DFT results

Compound	Symmetry	Case	Functional	Remark	Result	measured
CdSTe3Zn3	Amm2, #38	-	LDA+U	-	harmonic mean of the directional hole effective masses 0.213 m_e	-
B3 aluminum arsenide	-	+1% (111) biaxial strain	GFN1-xTB (tight binding)	-	ΔE vs. the undeformed cell 1.684 meV/atom; mean biaxial stress (tension positive) 1.237 GPa	-
Pt2CuAl	Pmmm	-	GAM	-	minimum optical phonon frequency ω_min at the Γ point (imaginary modes negative) 97.18 cm⁻¹	-
intermetallic WCuAl4	P4/mmm, #123	-	r2SCAN+SOC	-	mean atomic volume 17.0 Å³/atom	-
Al2In3P4Sb	R3m	-	SevenNet-l3i5 (machine-learned potential)	-	elastic stiffness coefficient c44 22.19 GPa; Poisson's ratio νH in the Hill approximation 0.292; HV (empirical estimate) 4.232 GPa; longitudinal wave speed cL in a polycrystal 4.803 km s⁻¹; speed of sound (shear waves, polycrystal) 2.604 km s⁻¹; ΘD (elastic) 292.5 K	-
GeSn3	Cmme	-	MACE-MPA-0 (machine-learned potential)	-	highest zone-center phonon frequency of the computed cell 199.0 cm⁻¹	-
SrLa3Al8	P3m1	-	HSE06 hybrid DFT	doubtful: it includes the strain energy of another functional's geometry	ΔEf -0.47 eV atom⁻¹	-
MgPt2In	Fm-3m	-	mBEEF	-	ΔEf -0.72 eV atom⁻¹	-
Cd2GeS4	I-42m, #121	same cell size and shape as Co2GeS4	HSE06 hybrid DFT	-	calculated bandgap energy 2.83 eV	-
barium strontium molybdenum oxide BaSrMo2O8	Pm, #6	-0.8% (100) biaxial strain	HSE06 hybrid DFT	-	longest Mo–X distance (X = first-shell neighbor) 1.779 Å; (100) out-of-plane strain 1.224 %	-
intermetallic HfTiFe4	F-43m, #216	-	r2SCAN+rVV10	doubtful	magnetization M 1.18 μ_B/atom	-
lead bismuth tin oxide PbBi2SnO6	R3, #146	-	HSE06 hybrid DFT	-	mean atomic volume 16.2 Å³/atom	-
strontium lead telluride SrPb2Te3	P-3m1, #164	-	PET-MAD-S 1.6 (machine-learned potential)	-	modulus of rigidity (Hill average) 21.59 GPa; VRH-averaged elastic modulus E 54.57 GPa; elastic stiffness coefficient c11 65.79 GPa; elastic stiffness coefficient c12 19.78 GPa; elastic stiffness coefficient c13 30.08 GPa; elastic stiffness coefficient c33 54.98 GPa	-
Ag2BrCl3CsRb	Cm, #8	-	PET-MAD-S 1.6 (machine-learned potential)	-	minimum optical phonon frequency ω_min at the Γ point (imaginary modes negative) 31.76 cm⁻¹	-
AcCuOTe	P4/nmm	-	vdW-DF2	-	mean atomic volume 24.2 Å³/atom	-
Mn3ZnC	Pm-3m	+2.4% biaxial strain in the (110) plane	WC	-	density of electronic states g(E) within roughly 0.2 eV on either side of the Fermi level 0.795 states/eV per atom; spin polarisation near the Fermi level -28.56 %; largest atomic spin magnetic moment 2.571 μ_B	unstrained Mn3ZnC (Pm-3m): ordered moment = 1.3 μB (powder, for Mn, 295 K, neutron diffraction)
intermetallic Zr3Mg	Pmmm, #47	-	DFT (PBEsol)	-	calculated bandgap energy 0.00 eV	-
intermetallic Ti6Ni4InGa	I4/mmm, #139	-	r2SCAN meta-GGA	-	D_calc 6.654 g cm⁻³; average nearest-neighbor distance 2.626 Å; cell parameter a 4.115 Å; cell parameter along the c axis 20.83 Å; avg. distance from Ga to its 12 NNs 2.917 Å; avg. distance from In to its 12 NNs 2.917 Å	-
CdMg2Se4Te2Zn3	P1, #1	-	DFT (PBEsol)	-	minimum optical phonon frequency ω_min at the Γ point (imaginary modes negative) 42.03 cm⁻¹; average high-frequency dielectric constant 6.904; isotropically averaged refractive index n(λ → ∞) 2.627	-
intermetallic Mg5Ag3	Cmmm, #65	-	DFT (PBEsol)	without LO-TO splitting	highest-frequency Γ mode without LO–TO splitting 325 cm⁻¹	-
La2Mn2O3S2	I4/mmm	-	PET-OMat-S (machine-learned potential)	not the ground state	mean atomic volume 17.5 Å³/atom	-
InLaSiSn	Pmmm, #47	-	r2SCAN meta-GGA	-	mean atomic volume 25.0 Å³/atom	-
GeO2 (germanium dioxide)	Pa-3, #205	-	DFT-LDA	-	mean atomic volume 8.5 Å³/atom	GeO2 (P42/mnm): volume = 9.23 Å³/atom (diffraction)
Ti3ZnC	P63/mmc	-	r2SCAN meta-GGA	-	calculated bandgap energy 0.00 eV	-